[PBE+D3(BJ)] NbSnSe2Te2 in P2/m, -3% isotropic strain within the (001) plane: maximum first-shell bond length around tellurium = 2.974 Å, strain along the (001) plane normal = 1.725 %
[PBE] Sn2Ge2Se5S3, sheet (remark: doubtful): ionization energy = 5.85 eV
[PET-OMat-S+D3(BJ) (machine-learned potential)] MoSeTe in R3m, +2% biaxial strain parallel to (0001), zero out-of-plane strain: strain-induced change in total energy = 10.08 meV per atom, mean in-plane stress σ∥ (positive = tensile) = 3.641 GPa
[rSCAN] CsTlCl3 (cesium thallium trichloride) in Fm-3m: formation enthalpy = -1.53 eV/atom
[rVV10] Al6N5As in R32 (remark: without LO-TO splitting): highest phonon wavenumber at q = 0 (without LO–TO splitting) = 993 cm⁻¹
[RPBE] Zr3Ti2Si3 in P63/mcm: formation enthalpy = -0.85 eV/atom
[PBEsol] MgZn2O3 in C2/m, +0.8% uniaxial strain along [100]: maximum first-shell bond length around magnesium = 2.113 Å, mean transverse strain ε_trans = -0.227 %
[PBEsol] intermetallic Co3Pd in P-3m1, under uniaxial strain of +1.5% in the [0001] direction: mean transverse strain ε_trans = -0.358 %
[PBE] corundum-type divanadium trioxide: V/N = 9.9 Å³ per atom [experiment: volume 9.86 Å³/atom (diffraction)]
[r2SCAN] lanthanum bismuth gallium oxide (LaBiGa2O6) in P-3m1: formation enthalpy = -2.17 eV/atom
[PBEsol0] strontium zirconium titanium oxide (Sr2ZrTiO6) in P4/mmm: calculated minimum direct band gap = 4.406 eV
[PBEsol] chromium sodium oxide (CrNaO2) in R-3m, at p = 10 GPa: cell length a = 2.922 Å, c-axis lattice parameter = 18.28 Å, D_calc = 3.941 g cm⁻³, mean nearest-neighbour distance = 1.982 Å, average distance from the Na site to its 2 nearest neighbors = 2.054 Å [experiment: CrNaO2 (R-3m) at ambient pressure: a = 2.975, c = 15.968 Å]